Q: What does LAK give for Sc2AsS (R-3m, rhombohedral)?
A: The theoretical electronic band gap is 0.00 eV.

Task: estimate the r2SCAN-L result for Pt3Rh (Cmmm, orthorhombic).
Answer: volume 15.3 Å^3/atom

Q: What does r2SCAN give for Eu4MgSe2Te3 (R3m)?
A: The magnetic moment per atom is 2.80 μ_B/atom.

Task: estimate the r2SCAN result for AgC2N3 (Pnma, orthorhombic) (ε_[001] = -2%, uniaxial).
Answer: strain energy 0.251 meV per atom and uniaxial tensile stress (negative in compression) -0.234 GPa

Q: What does HSE12s give for B3Al4P3As4 (R3m, rhombohedral)?
A: The theoretical lowest direct bandgap is 1.370 eV.

Q: What does MS0 give for MgCO3 (P321, trigonal)?
A: The volume is 9.4 Å^3/atom.
When MgCO3 (R-3c) is measured, the volume is 9.32 Å³/atom (diffraction).

Task: estimate the r2SCAN result for RbAg2AuS2 (C2/m, monoclinic).
Answer: theoretical lowest direct bandgap 2.352 eV

Q: What does PBEsol give for Zr2AuAg (P4mm, tetragonal)?
A: The directionally averaged resistivity–mean free path product is 13.36 10⁻¹⁶ Ω m², the in-plane ρ_0 × λ (⊥ c) is 12.29 10⁻¹⁶ Ω m², the ρλ figure of merit for c-axis transport is 16.17 10⁻¹⁶ Ω m², the Poisson's ratio (Hill) is 0.307, the aggregate compressional wave velocity V_P is 4.502 km s⁻¹ and the shear sound speed (polycrystalline) is 2.374 km s⁻¹.

Q: What does PET-MAD-S 1.6 (machine-learned potential) give for AgCu5 (P4/mmm, tetragonal) (at 10 gigapascals)?
A: The lowest zone-center optical phonon frequency (negative if imaginary) is 96.13 cm⁻¹.

Task: estimate the DD-RSH-CAM result for LaNaOSe (P4/nmm, tetragonal) (in the LaAgOSe lattice).
Answer: theoretical lowest direct bandgap 4.493 eV

Task: estimate the PBEsol result for Y3Mg2In (P4/mmm).
Answer: lowest zone-center optical phonon frequency (negative if imaginary) 79.44 cm⁻¹, phonon resistivity ρ_ph perpendicular to c at T = 300 K 46.18 micro-ohm cm, e-ph resistivity at 300 K (I ∥ c) 62.87 micro-ohm cm, λ_e-ph 0.356 and electronic mean free path at T = 300 K 3.669 nm

Q: What does SevenNet-0+D3(BJ) (machine-learned potential) give for Ga4TeSe2S (Cm)?
A: The E_f is -0.53 eV/atom.

Q: What does rev-vdW-DF2 give for Ta4W (R-3m, rhombohedral)?
A: The volume is 17.5 Å^3/atom.

Q: What does HISS+SOC give for In7PAs6 (R3m, rhombohedral) (at 8 gigapascals)?
A: The theoretical lowest direct bandgap is 1.402 eV.

Task: estimate the HSE06 result for RbZnAs (P-6m2).
Answer: E_f -0.53 eV/atom

Task: estimate the PBEsol result for PbMn2O6 (P-31m, trigonal) (remark: not the ground state).
Answer: volume 10.8 Å^3/atom

Q: What does r2SCAN+D3(BJ) give for InSbS3 (C2/m, monoclinic) (+1% (100) biaxial strain, out-of-plane dimension fixed)?
A: The theoretical lowest direct bandgap is 1.475 eV.

Task: estimate the PET-MAD-S 1.6 (machine-learned potential) result for Ta2V2C3 (R3m, rhombohedral).
Answer: G_VRH 157.8 GPa, polycrystalline Young's modulus (Hill) 388.7 GPa, elastic stiffness c11 463.9 GPa, elastic stiffness c12 121.3 GPa, elastic stiffness c13 143.3 GPa and elastic stiffness c33 430.6 GPa

Task: estimate the rVV10 result for ScInSb2Se6 (Pm, monoclinic).
Answer: G_VRH 15.81 GPa, polycrystalline Young's modulus (Hill) 41.32 GPa, maximum zone-centre vibrational frequency of the computational cell 235.3 cm⁻¹, mixing enthalpy with respect to P21/m ScSbSe3 and P21/m InSbSe3 5.012 meV per atom and Poisson's ratio (Hill) 0.307

Q: What does HSE06 give for SnSi3GeO9 (C2, monoclinic)?
A: The hole eff. mass (directional harmonic avg.) is 3.743 m0, the G_VRH is 64.60 GPa, the polycrystalline Young's modulus (Hill) is 162.8 GPa, the maximum zone-centre vibrational frequency of the computational cell is 1106 cm⁻¹, the mixing enthalpy with respect to C2 SnGe4O9 and C2 SnSi4O9 is -25.08 meV per atom and the Poisson's ratio (Hill) is 0.260.

Task: estimate the HSE06+BSE result for rhombohedral LaAlO3 (ε_[1-100] = +2.4%, uniaxial).
Answer: refractive index n at 589 nm with electron-hole interaction 2.155
As measured, unstrained LaAlO3 (R-3c) has a refractive index of 2 (at 1240 nm, spectroscopic ellipsometry).

Q: What does r2SCAN give for AgCuAl2O4 (P-6m2) (remark: doubtful)?
A: The hole eff. mass (directional harmonic avg.) is 6.433 m0.

Task: estimate the HSE12s result for MgZn2O3 (I-4m2, tetragonal) (under biaxial strain of -1.5% in the (110) plane).
Answer: theoretical lowest direct bandgap 3.570 eV
Experiment gives MgZn2O3 (alloy, P63mc) a band gap of 3.99 eV (film, optical transmission).

Q: What does r2SCAN give for InB3Sb2As2 (Amm2, orthorhombic)?
A: The lowest zone-center optical phonon frequency (negative if imaginary) is -26.09 cm⁻¹.

Q: What does MACE-MPA-0+D3(BJ) (machine-learned potential) give for Lu2InBiO6 (R3, rhombohedral)?
A: The volume is 14.1 Å^3/atom.

Task: estimate the MACE-MPA-0 (machine-learned potential) result for MgYSc2O (P4/mmm, tetragonal).
Answer: lowest zone-center optical phonon frequency (negative if imaginary) 133.3 cm⁻¹

Q: What does r2SCAN give for ZrNi2Zn3 (P6/mmm, hexagonal)?
A: The lattice parameter along the a axis is 4.880 angstrom, the c is 4.067 angstrom, the ρ is 8.012 g cm⁻³ and the average nearest-neighbour interatomic distance is 2.514 angstrom.

Task: estimate the LDA result for GeF4 (I-43m, cubic) (at 3 gigapascals) (remark: without LO-TO splitting).
Answer: maximum zone-center phonon frequency (no LO-TO splitting) 754 cm⁻¹

Q: What does PBEsol give for LuAl2Si2 (P-3m1, trigonal)?
A: The density of electronic states g(E) within roughly 0.2 eV on either side of the Fermi level is 0.292 states/eV per atom.

Q: What does PBEsol give for BaSrAlTaO6 (F-43m, cubic)?
A: The maximum zone-centre vibrational frequency of the computational cell is 816.4 cm⁻¹, the hole eff. mass (directional harmonic avg.) is 1.136 m0, the G_VRH is 110.5 GPa, the polycrystalline Young's modulus (Hill) is 275.2 GPa, the Poisson's ratio (Hill) is 0.245 and the aggregate compressional wave velocity V_P is 6.729 km s⁻¹.

Task: estimate the PET-OMAD-S (machine-learned potential) result for Ta5W3 (P4/mmm, tetragonal).
Answer: E_f -0.08 eV/atom

Task: estimate the HSE06 result for TiO (P-62m, hexagonal) (under biaxial strain of +1.5% in the (0001) plane).
Answer: density of electronic states g(E) within roughly 0.2 eV on either side of the Fermi level 0.069 states/eV per atom, strain energy 7.142 meV per atom and average in-plane normal stress (+ tensile, − compressive) 7.217 GPa